CAM-B3LYP predicts that ordered AlAs$_{0.5}$Sb$_{0.5}$ in R3m (uniaxially strained by +1% along [11$\bar{2}$0], zero transverse strain) has a calculated smallest direct gap of 3.711 eV.

HSE gives Rb1 Se1 in Immm a calculated smallest direct gap of 2.372 eV.

optB88-vdW predicts that Ca1 Pb2 Sn1 Te4 in P4/mmm has a calculated smallest direct gap of 0.934 eV.

AM05 gives Ga2 Ru1 in Fddd (remark: doubtful: the gap is so narrow that the bands may be crossed or inverted) a calculated smallest direct gap of 0.947 eV.

SOGGA11-X gives ordered Cd$_{0.75}$Hg$_{0.25}$S$_{0.25}$Te$_{0.75}$ in P3m1 (under uniaxial strain of -0.5% in the [11$\bar{2}$0] direction) a calculated smallest direct gap of 2.089 eV, an energy relative to the unstrained cell of 0.156 meV/atom and a uniaxial stress, positive in tension of -0.243 GPa.

HISS predicts that Sb2 Se5 Sn1 in P1 has a calculated smallest direct gap of 2.611 eV.

DD-r2SCANH predicts that CaSr3S4 in P4/mmm has a calculated smallest direct gap of 4.266 eV.

TASK predicts that Br6 Li1 Rb2 Rh1 in P$\bar{3}$m1 has a calculated smallest direct gap of 1.938 eV.

r²SCAN predicts that BeZnSe2 in Pmc21 has a calculated smallest direct gap of 2.980 eV.

HSE06@PBE gives Ag$_2$HgI$_4$ (silver tetraiodomercurate(II)) in P$\bar{4}$2m a calculated smallest direct gap of 2.010 eV. In the lab, Ag2HgI4 (I-4) shows a band gap of 2.45 eV (nanostructure, diffuse reflectance).

HSE gives Ag2 P1 Rb1 S4 in I$\bar{4}$2m a calculated smallest direct gap of 2.923 eV and a hole mass (harmonic mean over directions) of 0.593 m_e.

HSE predicts that ST12 germanium (-1.5% biaxial strain parallel to (001)) has a calculated smallest direct gap of 1.047 eV, an energy relative to the unstrained cell of 5.264 meV/atom and a mean in-plane stress, positive in tension of -2.775 GPa.

r²SCAN gives As1 La1 O6 Ra2 in Fm$\bar{3}$m a calculated smallest direct gap of 4.305 eV.

MGGAC gives Ca1 Cd1 Se2 in R$\bar{3}$m (lattice fixed to that of CaMgSe$_2$) a calculated smallest direct gap of 3.635 eV.

WC predicts that ordered Mg$_{0.25}$Zn$_{0.75}$O in P$\bar{4}$3m (uniaxially strained by -4.5% along [001], zero transverse strain) has a calculated smallest direct gap of 1.398 eV. In the lab, Mg0.25Zn0.75O (alloy, P63mc) shows a band gap of 3.83 eV (film, optical absorption).

TASK gives LiZnAsO4 in I-4 a calculated smallest direct gap of 5.358 eV.

evGW0@r2SCAN predicts that Cd2 Hg1 S3 in P6$_3$mc has a calculated smallest direct gap of 1.331 eV.

HSE gives YAlO$_3$ (yttrium monoaluminate) in P2$_1$/m a calculated smallest direct gap of 6.213 eV.

HSE12s+SOC predicts that B1 Ga1 Li2 S4 in I$\bar{4}$ (lattice fixed to that of Li$_2$ScBS$_4$) has a calculated smallest direct gap of 4.496 eV.

r2SCAN0 gives Cs2 In1 S4 Sc1 in P$\bar{3}$m1 (lattice fixed to that of Rb$_2$InScS$_4$) a calculated smallest direct gap of 4.102 eV.

rVV10 predicts that TeSe2 in C2 (remark: doubtful: it relaxed to a cell whose proportions differ from the given one's by over 8%) has a calculated smallest direct gap of 0.389 eV.

rev-vdW-DF2 gives Ag2 Cl6 Na1 Sc1 in R3 (-0.75% biaxial strain parallel to (0001)) a calculated smallest direct gap of 2.677 eV.

HSE predicts that Bi1 K2 La1 S4 in P2/m has a calculated smallest direct gap of 2.927 eV.

r2SCAN50 predicts that Na2LaScSeS3 in Pm has a calculated smallest direct gap of 5.320 eV.